When Dy4MnSe7 (Cm, monoclinic) is calculated with PBE, the volume per atom is 25.1 Å³ per atom.
When In2VPO8 (Amm2, orthorhombic) (+2.4% biaxial strain in the (001) plane) is calculated with PBEsol, the volume per atom is 13.2 Å³ per atom.
When NbMoN2 (P-3m1) (+2.4% biaxial strain in the (10-10) plane) is calculated with r2SCAN, the volume per atom is 10.7 Å³ per atom.
Measurements on YPb3 (Pm-3m) find a volume of 27.89 Å³/atom (diffraction). When YPb3 (Pm-3m, cubic) is calculated with SCAN, the volume per atom is 28.1 Å³ per atom.
We ran PBEsol on SiSn (Pm-3m) and found that its volume per atom is 20.4 Å³ per atom.
When NbSi3C2Ge2 (Amm2, orthorhombic) is calculated with GFN1-xTB (tight binding) (remark: doubtful: it relaxed to a cell whose proportions differ from the given one's by over 8%), the volume per atom is 16.3 Å³ per atom.
When NiMoP2 (P63/mmc, hexagonal) (-1.2% uniaxial strain along [0001]) is calculated with PBEsol, the volume per atom is 13.1 Å³ per atom.
Measurements on NaS (R-3m) find a volume of 26.23 Å³/atom (diffraction). When beta-NaS (P63/mmc) is calculated with SevenNet-l3i5 (machine-learned potential), the volume per atom is 22.7 Å³ per atom.
We ran MACE-MPA-0 (machine-learned potential) on HgSiNSb (P3m1) and found that its volume per atom is 21.9 Å³ per atom.
We ran rigid-ion Morse (force field) on ordered Ge0.25Si0.75O2 (C2, monoclinic) (at 4 GPa) and found that its volume per atom is 12.2 Å³ per atom.
We ran MACE-MPA-0 (machine-learned potential) on AgSb2 (P21/c, monoclinic) and found that its volume per atom is 30.7 Å³ per atom.
When MgF2 (P42/mnm) is measured, the volume is 10.73 Å³/atom (diffraction). When rutile MgF2 (P42/mnm) is calculated with LDA, the volume per atom is 10.7 Å³ per atom.
Measurements on unstrained CsO2 (I4/mmm) find a volume of 24.55 Å³/atom (diffraction). We ran r2SCAN on tetragonal CsO2 (-2.4% biaxial strain in the (001) plane) and found that its volume per atom is 22.1 Å³ per atom.
As measured, unstrained AlN (P63mc) has a volume of 10.43 Å³/atom (diffraction). We ran PET-MAD-S 1.6 (machine-learned potential) on B1 AlN (-0.8% biaxial strain in the (111) plane) and found that its volume per atom is 8.1 Å³ per atom.
When NaTi2O3 (P-3m1) (-2.4% uniaxial strain along [11-20]) is calculated with MACE-MPA-0 (machine-learned potential), the volume per atom is 10.4 Å³ per atom.
We ran r2SCAN on ordered Zr0.5Ti0.5O2 (Pmmm, orthorhombic) (-1% uniaxial strain along [001]) and found that its volume per atom is 11.6 Å³ per atom.